Calculated properties

AlMn₂Rh₄Sn in P4/mmm, tetragonal was studied in r²SCAN, where its volume per atom equals 14 A^3/atom.
AgBrO₂Ra in Cmcm, orthorhombic was studied in r²SCAN+rVV10, where its volume per atom equals 24 A^3/atom.
Within PBE, KLiPt₃ in P-6m2, hexagonal is found to have a magnetic moment per atom of 0.1 μB per atom.
Fe₂O₅Rb₃ in Cm, monoclinic was studied in r²SCAN+U (remark: the magnetic order is undecided), where its magnetic moment per atom equals 0.0 μB per atom.
Within r²SCAN, tetragonal perovskite BiKO₆Ti₂ is found to have a r2SCAN high-frequency relative permittivity of 6.58.
Within r²SCAN+rVV10, BiF₃P₆ in P-1, triclinic is found to have a bulk modulus K of 40 GPa.
Within r²SCAN+rVV10, BrClCs₆Te₂ in P-3m1, trigonal is found to have a theoretical density of 4.35 g/cm^3 and a cohesive energy per atom of 2.84 eV/atom.
Within r²SCAN, Y2Pt2Cu15 in C2/m is found to have a volume per atom of 14 A^3/atom.
Within r²SCAN, C₄Cd₃MgO₁₂ in R-3, rhombohedral is found to have a magnetic moment per atom of 0.0 μB per atom.
Within r²SCAN, ScC2O4Br3 in C2/m is found to have a volume per atom of 23 A^3/atom.
Within r²SCAN, CuMn₃RbS₄ in P2/m, monoclinic is found to have a volume per atom of 25 A^3/atom.
Na4MnO2Te2 in P42/mmc was studied in r²SCAN, where its maximum magnetic moment on an individual atom equals 3.82 μB, its magnetisation μ_0M equals 0.00 T and its magnetic energy difference ΔE = E_other − E_FM (lowest-energy other order) equals -120 meV per magnetic atom.
F₆NaTa in Fm-3m, cubic was studied in PBE0, where its formation energy per atom equals -3.4 eV/atom.
Within r²SCAN+D4, ClH₄P in F-43m, cubic is found to have a theoretical E_g (direct) of 4.74 eV.
NbO₂ in P2₁/c, monoclinic was studied in PBE, where its volume per atom equals 11 A^3/atom. In the lab, NbO2 (I41/a) shows a volume of 11.71 Å³/atom (diffraction).
Within r²SCAN+U+rVV10 fit to orders, Co₂KO₃ in Cc, monoclinic (transition: Curie) is found to have a Curie-Weiss temperature from energy mapping of -695 K.
BaCs₂O₇P₂ in C2, monoclinic was studied in HSE06, where its theoretical E_g (direct) equals 6.49 eV.
Within PBE, B₆Th in Pm-3m, cubic is found to have a theoretical bandgap energy of 0.0 eV. In experiments on B6Th (Pm-3m), the band gap is 0 eV (CaB6 type, a metal, no gap).
Within PBE, GaTa4P4Te4 in F-43m is found to have a magnetic moment per atom of 0.0 μB per atom.
LaNaOs₄P₄ in P4/mmm, tetragonal was studied in r²SCAN+rVV10, where its theoretical density equals 10.43 g/cm^3, its formation energy ΔE_cp relative to the most competing phases equals 41 meV/atom, its cohesive energy per atom equals 6.02 eV/atom and its electronic density of states at the Fermi level N(E_F) equals 0.35 per eV per atom.
Within PBEsol, B₂CoNa₃O₆ in P-1, triclinic is found to have a magnetic moment per atom of 0.0 μB per atom.
Cs2Hf4O9 in R-3m was studied in PBE, where its magnetic moment per atom equals 0.0 μB per atom.
I₂MnNi in R3m, rhombohedral was studied in HSE06, where its theoretical E_g (direct) equals 2.01 eV.
Ge₂RuSc₂ in C2/m, monoclinic was studied in r²SCAN, where its theoretical density equals 6.19 g/cm^3, its formation energy ΔE_cp relative to the most competing phases equals 40 meV/atom, its cohesive energy per atom equals 5.25 eV/atom and its electronic density of states at the Fermi level N(E_F) equals 0.56 per eV per atom.